CuGaCl4 (P-42c) by r2SCAN -> atomic volume 24.9 Å³/atom [expt.: volume = 24.90 Å³/atom (288 K, diffraction)]
Cu2CdSiTe2S2 (Fmm2) by r2SCAN -> atomic volume 23.3 Å³/atom
Bi2SnSe4 (R-3m) by rev-vdW-DF2 -> atomic volume 28.6 Å³/atom
Bi4AsSe7 (P-3m1) by rev-vdW-DF2 -> atomic volume 27.9 Å³/atom
Ca9Sn3O2 (P-3m1) by r2SCAN -> atomic volume 24.9 Å³/atom
Zn4MnSe4S (Imm2) by r2SCAN -> atomic volume 22.5 Å³/atom
IrBi2 (Pnnm) by r²SCAN+rVV10 -> atomic volume 25.0 Å³/atom
chalcopyrite ZnGeP2 (I-42d) by r²SCAN+rVV10 -> atomic volume 19.7 Å³/atom [expt.: volume = 20.05 Å³/atom (diffraction)]
GaNbI8 (C2/m) by r²SCAN+U -> atomic volume 43.6 Å³/atom
rhodium diantimonide (RhSb2) (P-1) by r²SCAN+D4 -> atomic volume 23.0 Å³/atom [expt.: RhSb2 (P21/c): volume = 21.58 Å³/atom (diffraction)]
CuAlGeSe4 (I-4) by r2SCAN -> atomic volume 23.4 Å³/atom
HfTaSe4 (C2/m) by r²SCAN+rVV10 -> atomic volume 23.5 Å³/atom
ordered GaSe0.5S0.5 (P3m1) by vdW-DF-cx -> atomic volume 26.7 Å³/atom
Gd4Te7 (P-42m) by r2SCAN -> atomic volume 31.0 Å³/atom
orthorhombic lanthanum yttriate by r²SCAN+rVV10 -> atomic volume 15.1 Å³/atom
GdPd (Cmcm) by r2SCAN -> atomic volume 22.9 Å³/atom [expt.: volume = 22.41 Å³/atom (diffraction)]
Ba2AgScO4 (P4/mmm) by r2SCAN -> atomic volume 17.9 Å³/atom
CuPt-ordered Ga0.5Al0.5As by HSEsol -> atomic volume 22.4 Å³/atom
triberyllium dinitride (Be3N2) (P6_3/mmc) by r²SCANh -> atomic volume 6.7 Å³/atom [expt.: Be3N2 (Ia-3): volume = 6.75 Å³/atom (diffraction)]
CuZnAuSiTe4 (I-4) by r²SCAN+rVV10 -> atomic volume 27.5 Å³/atom
LaPdZnSi2 (I-4m2) by r2SCAN -> atomic volume 18.2 Å³/atom
aluminium niobate (AlNbO4) (Cm) by r2SCAN -> atomic volume 12.0 Å³/atom
Sr2ZnAsN (P21/m) by r2SCAN -> atomic volume 22.6 Å³/atom
MgTeO4 (P2/c) by r²SCAN+rVV10 -> atomic volume 10.9 Å³/atom
Ga3O3(PO4) (R3m) by r²SCAN+rVV10 -> atomic volume 11.0 Å³/atom [expt.: volume = 11.06 Å³/atom (293 K, diffraction)]
Cd3O(OH)4 (P-3m1) by r²SCAN+D4 -> atomic volume 10.5 Å³/atom
SnV2O6 (C2/m) by r²SCAN+U -> atomic volume 10.5 Å³/atom
ScInN2 (P-4m2) by r2SCAN -> atomic volume 15.0 Å³/atom
Mg2SnSe4 (Pnma) by HSE06 -> atomic volume 25.3 Å³/atom
ZrIr (Cmcm) by r2SCAN -> atomic volume 18.3 Å³/atom [expt.: ZrIr (Pm-3m): volume = 18.26 Å³/atom (diffraction)]
SrPd2Zn2 (I4/mmm) by r2SCAN -> atomic volume 19.9 Å³/atom
CaAu2S2 (I4_1/amd) by HSE06 -> atomic volume 22.7 Å³/atom